formula, space group, measured, theory, result
Ge1 Rh1 Ru1 Ti1, F-43m, -, r2SCAN, formation energy -0.69 eV/atom
Cd1 F4 Fe1, I41, -, r2SCAN+U, total magnetic moment per atom 0.00 μ_B/atom
Bi1 Pb1 Ti2, P-6m2, -, r2SCAN, volume per atom 23.5 Å³/atom
Cl4 H1 N1, Cm, -, r2SCAN+D4, volume per atom 21.4 Å³/atom
SrCaPb, F-43m, -, r2SCAN, formation energy -0.69 eV/atom
U2IrGa3, Pmma, -, PBE, formation energy -0.34 eV/atom
Tl2PdCl6, Fm-3m, -, PBE, calculated smallest direct gap 1.22 eV
Cd1 O4 Rb2 Sn1, I-4, -, DD-r2SCANH with spin-orbit coupling, calculated band gap 4.61 eV
Hf1 Ni2 Si2 Ti1, Pmn21, -, PBE, calculated band gap 0.00 eV
Sr3Lu2O5Br2, I4/mmm, -, HSE06, total magnetic moment per atom 0.00 μ_B/atom
inverse trirutile Cr2WO6, P42/mnm, "density = 6680 kg/m³, or 6.68 g/cm³", r2SCAN, volumetric mass density 6.85 g/cm3; energy above the convex hull of competing phases -14 meV atom⁻¹; atomization energy per atom 5.95 eV/atom
HfWF3, Pmmm, -, HSE06, calculated band gap 0.00 eV
tetragonal spinel trimanganese tetroxide, -, -, HSE06, calculated band gap 2.93 eV
Al3 Lu5 O12, Ia-3d, -, HSE06, calculated band gap 5.71 eV
calcium gadolinium aluminate, C2/m, -, PBE, formation energy -3.16 eV/atom
BeRuS2, P3m1, -, r2SCANh, volume per atom 14.7 Å³/atom
europium(III) oxychloride, R-3m, -, "the Hubbard-I limit (on PBEsol, with multiplets scaled to measurement)", charge transfer energy ΔCT from the occupied bands to the 4f shell 3.2 eV; rare-earth valence (Hubbard-I) 3
elpasolite cesium sodium yttrium fluoride, Fm-3m, -, HSE06, volume per atom 18.9 Å³/atom
aluminum oxide chloride, P42/nmc, -, DD-r2SCANH, difference between the lowest direct and fundamental band gaps (E_dir − Eg) in DD-r2SCANH 0.27 eV
La2 Mn1 O6 V1, C2/m, -, r2SCAN+U, volumetric mass density 6.39 g/cm3; energy above the convex hull of competing phases 10 meV atom⁻¹
Mn1 O6 Sr2 W1, I4/m, "Mn1 O6 Sr2 W1 (cubic, (NH4)3FeF6 type, Fm-3m): density = 6.59 g/cm³ (calculated from lattice constant)", r2SCAN+U, volumetric mass density 6.54 g/cm3; energy above the convex hull of competing phases -38 meV atom⁻¹
Pa3 Rh3 Th4, P63mc, -, r2SCAN, shear elastic modulus 26.9 GPa; tensile modulus 73.4 GPa
uranyl chloride, Imma, -, r2SCAN+U, total magnetic moment per atom 0.00 μ_B/atom
ordered Ga2Se2.5S0.5, P1, -, HSE06, calculated band gap 2.18 eV